Simulation summary

We ran r2SCAN on L21 Ru<sub>2</sub>FeSi and found that its magnetic moment per atom is 1.02 μ_B/atom. We ran AM05 on Mn<sub>3</sub>Au<sub>3</sub>Sn<sub>2</sub> in #38 and found that its magnetic moment per atom is 1.44 μ_B/atom. We ran PBE on an AgCoGaO<sub>3</sub>(100) slab in #31 (t<sub>film</sub> = 6.0 Å) and found that its magnetic moment per atom is 0.52 μ_B/atom. We ran PBE on a (001)-oriented surface of Co (cobalt) in #227 (t<sub>film</sub> = 4.3 Å) and found that its magnetic moment per atom is 1.83 μ_B/atom. We ran r2SCAN on half-Heusler GdPtBi and found that its magnetic moment per atom is 2.34 μ_B/atom. In the lab, GdPtBi (F-43m) shows a saturation moment per atom of 2.167 μB (single crystal, in a saturating field, 1.4 K, high-field magnetisation). We ran PBEsol on a HfVO<sub>4</sub>(100) slab in #4 (t<sub>film</sub> = 14.4 Å) and found that its magnetic moment per atom is 0.17 μ_B/atom. When a CoPd(11-20) slab in #187 (t<sub>film</sub> = 5.3 Å) is calculated with PBE, the magnetic moment per atom is 1.12 μ_B/atom. We ran rev-vdW-DF2 on FeAlO<sub>2</sub>Cl<sub>2</sub> in #25 (remark: not the ground state) and found that its magnetic moment per atom is 0.68 μ_B/atom. When a CoNiCu(11-20) slab in #156 (t<sub>film</sub> = 6.2 Å) is calculated with PBEsol, the magnetic moment per atom is 0.78 μ_B/atom. When a bcc iron(110) slab in #229 (t<sub>film</sub> = 22.0 Å) is calculated with LDA, the magnetic moment per atom is 2.20 μ_B/atom. We ran PBE on a VCoCuAl(110) slab in #99 (t<sub>film</sub> = 5.9 Å) and found that its magnetic moment per atom is 0.00 μ_B/atom. We ran r2SCAN on a Mn<sub>3</sub>Sn(0001) slab in #194 (t<sub>film</sub> = 6.4 Å) and found that its magnetic moment per atom is 2.47 μ_B/atom. When MnNiAs in F-43m is calculated with r2SCAN, the magnetic moment per atom is 1.34 μ_B/atom. When TiVNb2O8 in C222 is calculated with PBEsol, the magnetic moment per atom is 0.21 μ_B/atom. We ran PBEsol on a (110)-oriented film of FeCo (~10 Å thick, outermost Co replaced by Ti) (remark: doubtful) and found that its magnetic moment per atom is 1.43 μ_B/atom. When a TiBrCl(100) slab in #129 (t<sub>film</sub> = 4.6 Å) is calculated with LDA, the magnetic moment per atom is 0.67 μ_B/atom.